First-principles data

Crystal & Space group & System & Theory & Remark & Result & experimental value \\
\hline
alpha-MnMoO4-type CrVO$_4$ & - & - & DFT-HSE06 & - & net magnetization 0.00 μB/atom & - \\
ZrSnO$_4$(001) & I4$_1$/a, #88 & - & r²SCAN+rVV10 & - & surface energy σ 1.44 J/m^2 & - \\
baddeleyite-type HfO$_2$(11$\bar{1}$) & - & - & DFT-r2SCAN & - & surface energy σ 1.26 J/m^2 & - \\
KCr$_4$O$_8$(100) & I4/m, #87 & - & DFT-r2SCAN & - & surface energy σ 0.87 J/m^2 & - \\
ZnAl$_2$S$_4$(311) & Fd$\bar{3}$m, #227 & - & r²SCAN+rVV10 & - & surface energy σ 0.86 J/m^2 & - \\
Lu$_2$SeS$_2$ & Immm, #71 & - & DFT-HSE06 & - & calculated bandgap 2.61 eV & - \\
Mn3FeAl4 & P4/mmm & - & DFT-r2SCAN & - & density ρ 5.01 g/cm3; energy above the lowest-energy combination of other phases 14 meV atom⁻¹; energy of cohesion 3.89 eV/atom; density of states at the Fermi level 0.48 per eV per atom & - \\
NaGe$_3$P$_3$ & Pmc2$_1$, #26 & - & DFT-HSE06 & - & calculated lowest direct bandgap 2.07 eV & - \\
sigma-phase Ta$_2$Ir(111) & - & - & DFT-r2SCAN & - & surface energy σ 3.04 J/m^2 & - \\
AgCu$_2$SbSe$_4$ & I$\bar{4}$2m, #121 & - & r²SCAN+rVV10 & - & formation energy per atom -0.18 eV/atom & - \\
IrWO$_6$ & P2$_1$/c, #14 & - & DFT-r2SCAN & - & elongation of the crystal's equilibrium form 1; degree of flatness of the equilibrium particle shape 1.33; fraction of the Wulff shape covered by the predominant {hkl} family 44 %; mean specific surface energy of the Wulff polyhedron 0.706 J/m^2; formation energy of a 5 nm nanoparticle -1.325 eV/atom; equilibrium crystal shape (ECS) sphericity Ψ 0.87 & - \\
wurtz-kesterite Li$_2$ZnSnS$_4$ & - & - & the study of doping limits (r²SCAN+rVV10, against HSE06's band edges) & - & n-type doping limit below the conduction band minimum 1.04 eV; lowest Fermi level attainable by p-type doping, referenced to the VBM 0.96 eV & - \\
Rh$_3$SnB(110) & P4/mbm, #127 & - & DFT-r2SCAN & - & surface energy σ 1.81 J/m^2 & - \\
alpha-Zr & P63/mmc & (10-12) surface & r²SCAN+rVV10 & - & surface energy σ 2.03 J/m^2 & Zr (α (hcp), P63/mmc): mean surface energy 1.9 J/m² \\
Sc2Ge2O7 & Fd-3m & - & r²SCAN+rVV10 & - & bulk modulus B$_0$ 239 GPa & - \\
Ag$_8$BiGa$_7$Se$_8$S$_8$ & P1, #1 & - & r²SCANh & - & net magnetization 0.00 μB/atom & - \\
Ag2CdGeSe4 & I-4 & (101) surface & DFT-r2SCAN & - & surface energy σ 0.30 J/m^2 & - \\
AgMgGaTe3 & I-42d & - & DFT-r2SCAN & - & average volume per atom 31.6 Å³/atom & - \\
NiTeO$_4$ & P2$_1$/c, #14 & - & r²SCAN+U+rVV10 & - & average volume per atom 10.9 Å³/atom & - \\
Ba$_3$Au$_2$ & R$\bar{3}$, #148 & neutral Au vacancy (V$_{Au}$), Au-rich growth conditions & DFT-r2SCAN & - & formation enthalpy 1.70 eV & - \\
FeCo2 & P4/mmm & - & OFR2 & - & density ρ 8.74 g/cm3; density of states at the Fermi level 0.83 per eV per atom & - \\
monoclinic RbCuZrTe₃ & P2₁/m & (001)-oriented surface & band alignment (HSE06, as a correction to r²SCAN+rVV10) & about 2.5 eV less on a face of like energy & lower of the HSE06 electron and hole injection barriers from InP -0.61 eV; E$_v$(InP) − E$_v$ (HSE06, lowest-energy facet) -0.61 eV & - \\
Bi$_8$In$_3$Nb$_4$PO$_{28}$ & P2/m, #10 & - & DFT-HSE06 & - & net magnetization 0.05 μB/atom & - \\
Ga$_2$S$_3$ & C2/c, #15 & - & DFT-r2SCAN & - & net magnetization 0.00 μB/atom & - \\
Sr$_3$Mg$_4$Si$_4$ & Immm, #71 & - & DFT-r2SCAN & - & formation energy per atom -0.42 eV/atom & - \\
Pb16PtZr12Ti3O48 & P1 & - & DFT-r2SCAN & - & bulk modulus B$_0$ 86 GPa & - \\
Sc$_2$Ru & Fd$\bar{3}$m, #227 & - & DFT-PBEsol & - & bulk modulus B$_0$ 110 GPa & - \\
Li$_5$FePd$_6$ & Immm, #71 & - & DFT-r2SCAN & the magnetic order is undecided & maximum atomic magnetic moment μ$_{max}$ 3.49 μB; magnetisation μ$_{0M}$ 0.30 T; Fermi-level spin polarization magnitude 38 %; energy of the lowest non-ferromagnetic order relative to the ferromagnetic state 2 meV per magnetic atom & - \\
Mg$_6$NiO$_8$ & Fm$\bar{3}$m, #225 & Ga dopant on a Mg site (Ga$_{Mg}$) & r²SCAN, against HSE06's band edges & - & position of the defect's donor level below E$_{CBM}$ 1.03 eV; depth of the deepest CTL from the closest band edge 1.03 eV; defect emission peak energy 1.31 eV; classical carrier capture barrier ΔE$_b$ 0.51 eV & - \\
Cu$_2$ZnSnS$_4$ & Pmn2$_1$, #31 & - & r²SCANh & - & formation energy per atom -0.61 eV/atom & Cu2ZnSnS4 (I-4): formation enthalpy -468 kJ/mol (at 298 K, by reaction calorimetry from simple sulphides) \\
AgCd2GaSe4 & Cm & - & DFT-HSE06 & - & calculated bandgap 0.67 eV & AgCd2GaSe4 (phase not stated): band gap 1.74 eV (77 K, approximate value) \\
CdSiN$_2$ & Pna2$_1$, #33 & - & an optimally tuned hybrid (PBE-based, with a spin-orbit correction) & - & calculated difference between the minimum direct gap and the fundamental gap with the optimally tuned hybrid functional 0.54 eV & - \\